First-principles data

When Ta₂NbW₃C₃ in #156 is calculated with DFT-HSE06, the calculated Eg is 0.00 eV. When NaPbTeF in #129 (at 6 GPa) is calculated with DFT-PBEsol, the lowest zone-center optical phonon frequency (negative if imaginary) is 50.74 cm-1, the direction-averaged optical dielectric constant is 8.527 and the mean long-wavelength refractive index is 2.920. We ran MACE-MPA-0 (machine-learned potential) on LaOBr in #129 and found that its V/N is 21.3 Å^3/atom. Experiment gives LaOBr (P4/nmm) a volume of 21.31 Å³/atom (diffraction). We ran AM05 on VB₄ in #71 and found that its formation energy per atom is -0.34 eV per atom. When K4Li4TeSe3 in Pm is calculated with DFT-r2SCAN, the mean interatomic distance between tellurium and its 4 nearest neighbouring atoms is 2.893 Å and the mean interatomic distance between selenium and its 4 nearest neighbouring atoms is 2.781 Å. When Cu₂ZnI₄ in #121 (+2% uniaxial strain along [100], other dimensions held) is calculated with DFT-HSE06, the calculated smallest valence-to-conduction band gap at the same k-point is 3.070 eV. As measured, Cu2ZnI4 (I-42m) has a band gap of 3.1 eV (film, optical absorption). We ran DFT-r2SCAN on Zr₃RhNi₂ in #123 and found that its formation energy per atom is -0.48 eV per atom. We ran PBE0@PBE on SiSn in P63mc (at 4 GPa) and found that its calculated smallest valence-to-conduction band gap at the same k-point is 1.523 eV. When AuCu₄In in #216 is calculated with DFT-r2SCAN, the density of states within about 0.2 eV of the Fermi energy is 0.359 states/eV per atom, the intraband plasma frequency ωp (isotropic average) is 7.040 eV and the product of resistivity and electron mean free path, averaged over directions is 9.518 10⁻¹⁶ Ω m². We ran DFT-HSE06 on GaNbO₄ in #216 (on the lattice of AlNbO4) and found that its calculated smallest valence-to-conduction band gap at the same k-point is 6.699 eV. When Ta₅Cu in #10 is calculated with DFT-HSE06, the V/N is 17.2 Å^3/atom. When Ca2Sc2O5 in P4/mmm is calculated with DFT-r2SCAN (remark: without LO-TO splitting), the top zone-centre optical mode is 794 cm-1. When Cd₂Zn₃S₂Se₃ in #44 is calculated with DFT-PBEsol, the average electron effective mass is 0.10 m₀. We ran DFT (LDA) on CdMgSTe in #25 (-0.75% biaxial strain in the (100) plane) and found that its calculated Eg is 0.86 eV. We ran PET-MAD-S 1.6 (machine-learned potential) on RuAu₃ in #65 (on the lattice of RuRh3) (remark: without LO-TO splitting) and found that its top zone-centre optical mode is 297 cm-1. When HfGeO₄ in #31 is calculated with DFT-PBEsol, the bulk modulus B is 224 GPa. Experiment gives HfGeO4 (I41/a) a bulk modulus of 242 GPa (high-pressure angle-dispersive powder X-ray diffraction).